Calculated properties

When RbNa3O2 (P4/nmm) is calculated with HSE06, the calculated minimum direct energy gap is 3.34 eV.
When FeMn4Pt (Cmmm) is calculated with r²SCAN, the density is 9.46 g/cm³, the energy relative to the most stable decomposition products is 83 meV per atom, the crystal binding energy relative to isolated atoms is 4.11 eV/atom and the DOS at the Fermi level is 0.36 per eV per atom.
When Co3Fe4Ga (R-3m) is calculated with PBE, the density is 8.35 g/cm³, the energy relative to the most stable decomposition products is 38 meV per atom, the crystal binding energy relative to isolated atoms is 4.76 eV/atom and the DOS at the Fermi level is 0.60 per eV per atom.
When tetragonal C2La (I4/mmm) is calculated with PBE, the volume is 17.1 Å3/atom. In the lab, it shows a volume of 16.95 Å³/atom (diffraction).